triclinic Gd$_2$Mo$_4$O$_{15}$ (P$\bar{1}$, No. 2) | r²SCAN+U | computed least direct gap: 2.93 eV
Sc6Se5 (C2/m) | phonons alone in r²SCAN, at 300 K | mean free path of electrons at 300 K in r2SCAN, with any correction for spin-orbit coupling: 2.9 nm | phonon-limited resistivity at 300 K: 115.55 μΩ cm
tetragonal Sm$_2$InTe (P4/mmm, No. 123) | DFT-r2SCAN | shear modulus: 25 GPa | Young's modulus: 66 GPa
Li2MgGeTe4 (I-4), (101) surface | r²SCAN+rVV10 (remark: may be polar) | surface energy: 0.46 J/m²
LuMnO3 (Pnma) | r²SCAN+U | largest atomic moment: 3.34 μB | magnetisation: 0.85 T | lead of parallel spins over the best other order: 4.4 meV per magnetic atom; vs experiment: ordered moment 3.37 μB (for Mn, 8 K, neutron powder diffraction)
orthorhombic Mn$_2$FeGe$_3$ (Cmmm, No. 65) | DFT-PBEsol | mean spin polarisation of a current that phonons alone scatter: 65 % | largest spin polarisation along any direction of a current that phonons alone scatter: 81 % | size of the mean spin polarisation of a current that phonons alone scatter: 65 % | phonon-limited resistivity at 300 K along the best direction: 4.98 μΩ cm
ErHSe (P-6m2), (11-22) surface | r²SCAN+rVV10 (remark: 4f levels left out) | ionization energy: 4.99 eV
trigonal CaMg$_5$Sb$_4$ (P$\bar{3}$m1, No. 164) | r²SCAN+rVV10 | formation energy: -0.68 eV per atom
tetragonal YScZn (P4/nmm, No. 129) | r²SCAN+rVV10 | magnetic moment: 0.15 μB per atom
monoclinic ordered AgIn$_{0.5}$Al$_{0.5}$SeS (C2, No. 5) | Boltzmann equation in r²SCAN | share of the lattice thermal conductivity that is tunnelling between modes at 300 K by the Boltzmann equation in r2SCAN: 20.50 % | ratio of the best direction's lattice thermal conductivity to the worst's at 300 K by the Boltzmann equation in r2SCAN: 1.31 | lattice thermal conductivity in its worst direction at 300 K by the Boltzmann equation in r2SCAN: 0.48 W/(m K) | mean width of the phonons, as a share of their frequency, at 300 K by the Boltzmann equation in r2SCAN: 5.14 % | mean lattice thermal conductivity at 300 K by the Boltzmann equation in r2SCAN: 0.55 W/(m K)
CuMoO$_4$-III | r²SCAN+U, with HSE06's ε∞ | static dielectric constant: 15.1
tetragonal LaRuSi$_3$ (I4mm, No. 107) | DFT-r2SCAN | formation energy: -0.73 eV per atom
MoAs (P-6m2) | DFT-r2SCAN | bulk modulus: 196 GPa
hexagonal TmIrSn (20$\bar{2}$1) surface (P$\bar{6}$2m, No. 189) | DFT-r2SCAN | surface energy: 1.39 J/m²
Al2CS (I-42d), temperature: 300, mass of: C, mass: 32.0 | Boltzmann equation in the hybrid HSE06, with C's mass set to 32 | mean lattice thermal conductivity at 300 K by the Boltzmann equation in HSE06, with one element's mass changed: 56.28 W/(m K) | lattice thermal conductivity in its best direction at 300 K by the Boltzmann equation in HSE06, with one element's mass changed: 61.90 W/(m K) | lattice thermal conductivity in its worst direction at 300 K by the Boltzmann equation in HSE06, with one element's mass changed: 53.46 W/(m K) | ratio of the best direction's lattice thermal conductivity to the worst's at 300 K by the Boltzmann equation in HSE06, with one element's mass changed: 1.16 | mean lattice thermal conductivity with one isotope of each element at 300 K by the Boltzmann equation in HSE06, with one element's mass changed: 57.13 W/(m K) | mean width of the phonons, as a share of their frequency, at 300 K by the Boltzmann equation in HSE06, with one element's mass changed: 0.28 %
orthorhombic ZnCrO$_4$ (Cmcm, No. 63) | G0W0 from r²SCAN | computed least direct gap by G0W0, before the exciton: 3.86 eV
Na4CuO3 (Cc) | r²SCAN+U, Reuss's bound at 300 K | Reuss bulk modulus at 300 K by r2SCAN+U: 48.5 GPa
rhombohedral Zr$_2$AsTe$_2$ (R$\bar{3}$m, No. 166), spin-orbit: if heavy | the Boltzmann equation for a metal (on r²SCAN's electron-phonon coupling, with PBEsol's spin-orbit correction) | phonon-limited resistivity at 300 K in r2SCAN, with any correction for spin-orbit coupling: 54.55 μΩ cm | phonon-limited resistivity at 300 K along the best direction: 39.19 μΩ cm | ratio of the highest to the lowest resistivity by direction: 6.43 | mean free path of electrons at 300 K in r2SCAN, with any correction for spin-orbit coupling: 4.8 nm | Drude lifetime of the electrons at 300 K in r2SCAN, with any correction for spin-orbit coupling: 7.9 fs | resistivity at 300 K of a square wire 8 nm wide in r2SCAN, with any correction for spin-orbit coupling: 56.2 μΩ cm
anti-CdI2-type Ag$_2$F | DFT-r2SCAN | resistivity at 300 K of a square wire 8 nm wide in r2SCAN, with any correction for spin-orbit coupling: 26.4 μΩ cm | Drude lifetime of the electrons at 300 K: 14.1 fs | phonon-limited resistivity at 77 K by Ziman's formula in r2SCAN, with any correction for spin-orbit coupling: 2.75 μΩ cm | plasma energy in r2SCAN: 4.78 eV | rise of the phonon-limited resistivity with temperature at 300 K in r2SCAN, with any correction for spin-orbit coupling: 0.356 % per K | ratio of the highest to the lowest resistivity by direction in r2SCAN, with any correction for spin-orbit coupling: 7.16
monoclinic Ge$_2$SiSe$_6$ (C2/c, No. 15) | AMSET without the carriers' screening of phonons (r²SCAN's bands fitted to HSE06's, with spin-orbit coupling) | mobility of holes at 600 K by AMSET: 3 cm²/(V s) | peak power factor with holes at 600 K by AMSET: 3.4 μW/(cm K²) | Seebeck coefficient with 10¹⁹ holes per cm³ at 600 K by AMSET: 466 μV/K | peak figure of merit with holes at 600 K for an assumed lattice: 0.19 | mobility of holes at 600 K by AMSET along the second-best axis: 4 cm²/(V s) | rate at which polar phonons scatter holes in the pure crystal at 600 K: 228.4 per ps
cubic ordered Ga$_{0.75}$Al$_{0.25}$P (P$\bar{4}$3m, No. 215) | DFT-HSE06 | computed least direct gap: 2.31 eV
rhombohedral Fe$_5$Co$_4$Ge (R$\bar{3}$m, No. 166) | DFT-r2SCAN | largest atomic moment: 2.98 μB | magnetisation: 2.04 T | size of the spin polarisation at Fermi level: 41 % | lead of parallel spins over the best other order: 51 meV per magnetic atom
BiCoTeO6 (P-31c) | r²SCAN+U | static dielectric constant: 21.4
beta-Ta$_2$N | r²SCAN, at 300 K with vibrations | volume at 300 K with vibrations by r2SCAN: 13.37 Å³ per atom